{"compound": "trigonal Ba2Au", "space_group": "P-3m1", "system": "silver incorporated on the gold sublattice, 1/9 substitution", "method": "PBEsol", "DOS near E_F (about ±0.4 eV) [states/eV per atom]": 0.817}
{"compound": "orthorhombic Co3Ga2Ge2", "space_group": "Immm", "method": "PBEsol", "bulk elastic modulus [GPa]": 161}
{"compound": "SrGe2I6", "system": "neutral germanium-on-iodine antisite defect (next to 1 Ge and 2 Sr) in a sheet, 27-atom simulation cell, with respect to the elemental phases", "method": "PET-OMat-S (machine-learned potential)", "energy of formation [eV]": 4.06}
{"compound": "L12 Fe3Ge", "method": "PBEsol", "DOS near E_F (about ±0.2 eV) [states/eV per atom]": 0.760, "average v_F [10⁵ m/s]": 2.350, "spin polarisation in the vicinity of the Fermi level [%]": -63.47, "max. atomic spin moment m_s [μB]": 2.144, "experimental value": "ordered moment = 2.2 μB (for Fe, magnetization and Mossbauer spectroscopy)"}
{"compound": "monoclinic GaAlO3", "space_group": "Cm", "system": "lead incorporated on the gallium sublattice (site 2 of 3), 1/9 substitution", "method": "LDA", "remark": "doubtful: it includes the strain energy of another functional's geometry", "substitution energy E_sub [eV]": 3.45}
{"compound": "Nb5B2As", "space_group": "Fmmm", "system": "neutral B-on-As antisite, 32-atom cell, from the pure elements", "method": "r2SCAN+D3(BJ)", "energy of formation [eV]": 1.61}
{"compound": "hexagonal SnAt2", "space_group": "P63mc", "system": "freestanding sheet, layer number N = 1", "method": "N12-SX", "calculated band gap E_g [eV]": 2.15}
{"compound": "trigonal ScAu2Zn2Ga (11-20)", "space_group": "P-3m1", "system": "8.9-Å-thick slab", "method": "r2SCAN+SOC", "remark": "doubtful: it includes the strain energy of another functional's geometry", "surface energy σ [J/m2]": 1.04}
{"compound": "orthorhombic Ta3O7F (010)", "space_group": "Cmmm", "system": "10.7-Å-thick slab", "method": "HSE06", "calculated lowest direct band-gap energy E_dir [eV]": 4.133}
{"compound": "titanite-type CaGe2O5", "space_group": "C2/c", "system": "Ga substituting for Ge (6-fold site), 1 in 8", "method": "PBEsol+D3", "net spin magnetization integrated over the cell [μB]": 1, "max. atomic spin moment m_s [μB]": 0.262}
{"compound": "tetragonal TaNbW4Mo10", "space_group": "P4/mmm", "method": "r2SCAN", "E_f [eV/atom]": -0.07}
{"compound": "hexagonal KBaSb (11-20)", "space_group": "P63/mmc", "system": "8.9-Å-thick slab", "method": "WC", "E_vac − E_VBM [eV]": 2.67}
{"compound": "hexagonal CaAg3Ga2", "space_group": "P6/mmm", "system": "silicon incorporated on the gallium sublattice, 1/12 substitution", "method": "PBEsol", "DOS near E_F (about ±0.4 eV) [states/eV per atom]": 0.397}
{"compound": "monoclinic HfSSe", "space_group": "C2/m", "system": "freestanding sheet, layer number N = 1", "method": "LDA", "E_vac − E_CBM [eV]": 5.39}
{"compound": "α-magnesium silver antimonide", "system": "tellurium incorporated on the antimony sublattice, 1/8 substitution", "method": "PET-OMAD-S (machine-learned potential)", "substitution energy E_sub [eV]": -0.21}
{"compound": "Zr3Nb2Ge3", "space_group": "P63/mcm", "system": "neutral Ge vacancy, 32-atom cell, from the pure elements", "method": "r2SCAN+D3(BJ)", "energy of formation [eV]": 4.14}
{"compound": "monoclinic ZrVO4", "space_group": "P2/c", "system": "neutral interstitial copper, 24-atom simulation cell, with respect to the elemental phases", "method": "r2SCAN", "energy of formation [eV]": 3.23}
{"compound": "cubic K3CrH6", "space_group": "Fm-3m", "system": "neutral chromium self-interstitial, 40-atom supercell", "method": "r2SCAN", "net spin magnetization integrated over the cell [μB]": 18, "max. atomic spin moment m_s [μB]": 3.151}
{"compound": "Rh4Ni", "space_group": "R-3m", "method": "r2SCAN", "lowest zone-center optical phonon frequency (negative if imaginary) [1/cm]": 81.27}
{"compound": "trigonal BaIrSbO6 (11-20)", "space_group": "P312", "system": "10.6-Å-thick slab", "method": "r2SCAN+D3(BJ)", "remark": "doubtful: it includes the strain energy of another functional's geometry", "surface energy σ [J/m2]": 1.07}
{"compound": "tetragonal LaNi4In6 (001)", "space_group": "I-42m", "system": "14.2-Å-thick slab", "method": "PBEsol", "electron work function [eV]": 4.34}
{"compound": "Hf2NiAl3", "space_group": "R-3m", "system": "Zr substituting for Hf, 1 in 8", "method": "PBEsol", "DOS near E_F (about ±0.4 eV) [states/eV per atom]": 0.817}
{"compound": "Hf3Zr2Se6Te4", "space_group": "P3m1", "system": "neutral Zr vacancy (site 2 of 2), 45-atom cell", "method": "r2SCAN+D3(BJ)", "average outward breathing displacement of the defect's nearest neighbours [Å]": 0.399, "largest host-atom relaxation distance [Å]": 0.944}
{"compound": "monoclinic Ge4C (110)", "space_group": "C2/m", "system": "3.6-Å-thick slab", "method": "HSE06", "remark": "doubtful", "calculated lowest direct band-gap energy E_dir [eV]": 0.560}
{"compound": "monoclinic Li10ZnAgCu2", "space_group": "C2", "method": "r2SCAN+D3(BJ)", "E_f [eV/atom]": -0.03}
{"compound": "cubic manganese ditelluride (MnTe2)", "space_group": "Pa-3", "system": "(001)-oriented surface, 12.6-Å-thick slab", "method": "PBEsol", "magnetic moment [Bohr magnetons per atom]": 0.69}
{"compound": "Al5Se8", "system": "(001) film, about 10 Å thick", "method": "r2SCAN", "DOS near E_F (about ±0.2 eV) [states/eV per atom]": 0.324}
{"compound": "triclinic Rb2TeSeS4", "space_group": "P1", "method": "HSE06", "G_VRH [GPa]": 5.53, "polycrystalline Young's modulus (Hill) [GPa]": 14.76, "maximum zone-centre phonon frequency ω_max of the modelled cell [1/cm]": 497.1, "Poisson's ratio ν_H in the Hill approximation": 0.334, "isotropic aggregate V_P [km/s]": 2.624, "transverse sound velocity v_t of the polycrystalline aggregate [km/s]": 1.311}
{"compound": "cubic Ti4P3", "space_group": "I-43d", "system": "neutral titanium self-interstitial, in the phosphorus-rich limit, using a cell of 28 atoms", "method": "HSE06", "remark": "doubtful: it includes the strain energy of another functional's geometry", "energy of formation [eV]": 6.24}
{"compound": "trigonal CoNi2Ga6", "space_group": "P-3m1", "system": "neutral nickel vacancy defect, 36-atom simulation cell, with respect to the elemental phases", "method": "r2SCAN+rVV10", "energy of formation [eV]": 1.04}
{"compound": "monoclinic TiAu4", "space_group": "C2/m", "system": "cadmium incorporated on the gold sublattice, 1/24 substitution", "method": "PBEsol", "substitution energy E_sub [eV]": 0.48}
{"compound": "orthorhombic ScPdIn2 (001)", "space_group": "Cmcm", "system": "3.6-Å-thick slab", "method": "r2SCAN+D3(BJ)-ATM", "DOS near E_F (about ±0.2 eV) [states/eV per atom]": 1.320}